## CdZn3S3Te (space group Cm)
HSE06 results
average electron effective mass: 0.18 mₑ

## Zr2GaN (space group R3m), (11-20) surface, 9.7 Å film
r2SCAN results
calculated bandgap energy: 0.0 eV

## CsRbHCl (space group R3m), (11-20) surface, 4.5 Å film
r2SCAN results
E_surf: 0.2 J/m²

## Rb2MgZnAu2Te4 (space group C222)
HSE06 results
orientationally averaged effective hole mass (harmonic average): 0.599 mₑ
mixing energy relative to RbMgAuTe2 and RbZnAuTe2 in the Cmme structure: 0.443 meV per atom

## Y4Hf3 intermetallic (space group I4/mmm)
HSE06 results
calculated bandgap energy: 0.0 eV

## Fe2PVO7, (010) slab, about 8 Å thick ({11-20} on the underlying hexagonal axes)
HSE06 results
remark: doubtful: this k-mesh is coarse for a metal
ionization potential (IP): 5.8 eV

## manganese bismuth sulfide MnBi2S4 (space group C2/m), neutral S on the Mn site (site 1 of 2), 28-atom cell, from the pure elements
HSE06 results
remark: not the ground state; doubtful: it includes the strain energy of another functional's geometry
energy of formation: 5.0 eV

## Cd8S3O2SeTe2 (space group Pmm2)
PBEsol results
remark: doubtful: the cell and its end members may not have kept one structure
mixing energy relative to Cd8S5SeTe2 and Cd8O5SeTe2 in the Pmm2 structure: 44.80 meV per atom

## CoNi5 intermetallic (space group P-6m2), (11-20) slab, 7.3 Å film
MEAM (force field) results
E_surf: 2.0 J/m²

## uranium cobalt oxide UCoO4 (space group Imma), Fe incorporated on the Co sublattice, 1 in 4
r2SCAN results
remark: doubtful: the moment doesn't fit the electron count, so bands are partly filled on this k-mesh
total magnetization of the cell: 13.26 μ_B
largest single-site spin moment (m_max): 3.473 μ_B

## titanium oxide Ti4O5 (space group I4/m)
PBEsol results
DOS within ~0.4 eV of E_F: 0.469 states/eV per atom

## HfGaAl (space group P4/nmm)
r2SCAN+D3(BJ)-ATM results
calculated bandgap energy: 0.0 eV

## niobium tin sulfide NbSn2S6 (space group R-3), two-dimensional (2D) nanosheet, 1 layer
rVV10 results
DOS within ~0.2 eV of E_F: 0.259 states/eV per atom

## SiSn (space group P-3m1)
HSE06 results
calculated smallest valence-to-conduction band gap at the same k-point: 0.898 eV

## Zr4NiCu intermetallic (space group P4/mcc), (1 0 1) slab, 4.0 Å film
HISS+SOC results
remark: doubtful: it includes the strain energy of another functional's geometry
E_surf: 1.8 J/m²

## LiNbFeSn intermetallic (space group F-43m), neutral Nb on the Fe site, 32-atom cell
r2SCAN results
remark: doubtful
mean outward NN displacement Δr around the defect: 0.083 angstrom
greatest distance moved by any host atom: 0.091 angstrom

## ScTi2Ir9 (space group P4/mmm), neutral Ti-on-Sc antisite, 48-atom cell, from the pure elements
MACE-MPA-0 (machine-learned potential) results
energy of formation: -0.4 eV

## Pb2SeTe (11-20) surface (space group R3m), 4.3 Å film
HSE06 results
calculated bandgap energy: 1.7 eV
observed: bulk PbSe0.5Te0.5 (alloy, Fm-3m): band gap = 0.3 eV (300 K, optical gap)

## Zr4NbAu3 intermetallic (space group P4/mmm), Pd incorporated on the Au sublattice (8-fold site), 1 in 12
PBEsol results
DOS within ~0.4 eV of E_F: 1.077 states/eV per atom

## La4YGa5 intermetallic (space group P4/mmm), (1 0 1) slab, 10.8 Å film
r2SCAN results
DOS within ~0.2 eV of E_F: 0.738 states/eV per atom

## Hf2CuGe2 (space group C2/m)
r2SCAN+SOC results
DOS within ~0.2 eV of E_F: 0.381 states/eV per atom

## thallium bismuth selenide Tl5BiSe4 (space group C2/m), (1 1 0) slab, 8.3 Å film
HSE06 results
electron affinity: 2.8 eV

## yttrium manganese palladium silicide YMnPdSi2 (space group I-4m2), (1 0 0) slab, 6.0 Å film
HSE06 results
DOS within ~0.2 eV of E_F: 0.388 states/eV per atom
degree of spin polarisation around E_F: -0.20 %
largest single-site spin moment (m_max): 4.170 μ_B

## Sc8C3O (space group R-3m), Ti incorporated on the Sc sublattice (next to 3 C), 1 in 16
HSE06 results
DOS within ~0.4 eV of E_F: 0.457 states/eV per atom